First-principles data

* ordered In₀.₂Ga₀.₂Al₀.₆N in R3m, (0001) plane strained biaxially by +3%: PET-OMAD-S (machine-learned potential) lattice thermal conductivity at 300 K, averaged over x, y and z 56.56 W/(m K), phonon thermal conductivity perpendicular to the c-axis at 300 K 72.60 W/(m K), directionally averaged lattice thermal conductivity at 300 K without isotope scattering 57.67 W/(m K)
* niobium oxide (NbO) in Pm-3m, uniaxial [111] strain of -1%: WC volume 12.3 Å³ per atom [experiment: unstrained NbO (Pm-3m): volume = 12.44 Å³/atom (diffraction)]
* Cd-Ru-Ni-Pb compound CdRuNiPb in F-43m: LAK volume 17.8 Å³ per atom
* sodium yttrium indium bromide (NaYIn₂Br₆) in R3: r2SCAN meta-GGA E_f -1.63 eV atom⁻¹
* Ga₂BaSe₂Te₂ in Cccm: HISS S-wave velocity of the polycrystalline material 1.760 km/s, Debye temperature from elastic constants 182.1 K
* L12 Co₃V: HSE06 hybrid DFT mean density of states in a window of roughly ±0.2 eV centred on E_F 0.309 states/eV per atom, mean Fermi speed 4.520 10⁵ m/s
* calcium magnesium germanide (CaMgGe) in Pnma: HSE06 hybrid DFT calculated smallest direct gap 0.412 eV
* delafossite AlCuO₂ in R-3m, (10-10) plane strained biaxially by +2%: r2SCAN+rVV10 calculated smallest direct gap 2.791 eV
* Si4C3Ge in Pmm2, +1% biaxial strain in the (001) plane: r2SCAN+SOC volume 12.5 Å³ per atom
* lithium copper titanium sulfide (Li₂Cu₂TiS₄) in I-42m: HISS volume 19.1 Å³ per atom
* antiperovskite Mn3SnN in Pm-3m: HSEsol calculated energy band gap 0.00 eV
* lead cadmium selenide (PbCdSe₂) in P4/nmm: PBEsol+SOC calculated energy band gap 0.00 eV
* titanium manganese telluride (TiMnTe₄) in P-3m1, external pressure of 0.5 GPa: PBEsol+SOC mean density of states in a window of roughly ±0.2 eV centred on E_F 0.656 states/eV per atom, largest atomic spin magnetic moment 2.992 Bohr magnetons, maximum magnitude of the site-projected orbital moment 0.077 Bohr magnetons
* HfTiSn2C4 in P3m1: HSE06 hybrid DFT calculated smallest direct gap 2.074 eV
* ottemannite Sn₂S₃ in Pnma, (001) plane strained biaxially by -1.5%: r2SCAN+rVV10 calculated energy band gap 0.79 eV [experiment: unstrained Sn2S3 (Pnma): band gap = 1.14 eV (powder, optical measurement)]
* Zr-Ti-Pt compound Zr₂TiPt in P4/mmm: GGA-PBEsol (remark: without LO-TO splitting) top zone-centre optical mode 244 cm-1